- Ta3Cr3N4 in P4mm: PET-OMat-S (machine-learned potential) heat of formation -0.7 eV/atom
- CoNi2Ag3 in Cm: r²SCAN (remark: doubtful: it includes the strain energy of another functional's geometry) heat of formation 0.4 eV/atom
- GaAl5Sb6 in Pm: PET-OMAD-S (machine-learned potential) heat of formation -0.1 eV/atom
- AlB4N3Sb2 in Cm: r²SCAN (remark: doubtful: it includes the strain energy of another functional's geometry) heat of formation 0.0 eV/atom
- baddeleyite-type TiO2 in P21/c: GGA-PBEsol heat of formation -3.1 eV/atom [lab value: TiO2 (tetragonal): formation enthalpy = -945.4 kJ/mol (298 K)]
- Pt3Ni3Sb2 in P-4m2: GGA-PBEsol heat of formation -0.2 eV/atom
- In3As2Sb in P3m1: GGA-PBE heat of formation -0.2 eV/atom
- rock salt silicon carbide in Fm-3m: GGA-PBE heat of formation 0.5 eV/atom [lab value: SiC (F-43m): formation enthalpy = -73.1 kJ/mol (give or take 0.033, at 298 K)]
- Ga3Al2As4Sb in R3m: r2SCAN+D4 heat of formation -0.4 eV/atom
- Sc4GaN5 in C2/m: r2SCAN+rVV10 heat of formation -1.8 eV/atom
- LiMg2Pt in Fm-3m: GGA-PBE heat of formation -0.6 eV/atom
- LuHgSn in F-43m: optB88-vdW heat of formation -0.3 eV/atom
- sodium indium tungstate (NaInW2O8) in P2/c, ordering with P2/c symmetry, 100% of pairs unlike: vdW-DF (remark: doubtful: it includes the strain energy of another functional's geometry) heat of formation -2.2 eV/atom
- YAlGe in Cmcm: GGA-PBEsol heat of formation -0.7 eV/atom
- beta-gallium selenide in P6_3/mmc: vdW-DF-C09 heat of formation -0.6 eV/atom [lab value: GaSe (P-6m2): formation enthalpy = -159 kJ/mol (298 K)]
- cobalt aluminide (CoAl) in R-3m: rSCAN (remark: doubtful: it includes the strain energy of another functional's geometry) heat of formation -0.2 eV/atom [lab value: CoAl (Pm-3m): formation enthalpy = -26.4 kcal/mol, or -0.572 eV/atom (298 K)]
- Cs2Sb2Co2O7 in C2/m: PBE+U heat of formation -1.7 eV/atom
- PbSn in Pm-3m: WC heat of formation 0.0 eV/atom
- In2Al3P5 in Imm2: GGA-PBE (remark: doubtful: it includes the strain energy of another functional's geometry) heat of formation -0.5 eV/atom
- LiBe2PbGe in P4/nmm: GGA-PBE heat of formation 0.2 eV/atom
- Ba3Sn2 in P4_32_12: SevenNet-l3i5 (machine-learned potential) heat of formation -0.7 eV/atom
- HfTiMo2N4 in Pmm2: SevenNet-0 (machine-learned potential) heat of formation -1.0 eV/atom
- PtNi2 in P-3m1: r²SCAN (remark: doubtful: it includes the strain energy of another functional's geometry) heat of formation 0.0 eV/atom
- Ga3PO7 in R3m: GGA-PBEsol heat of formation -2.1 eV/atom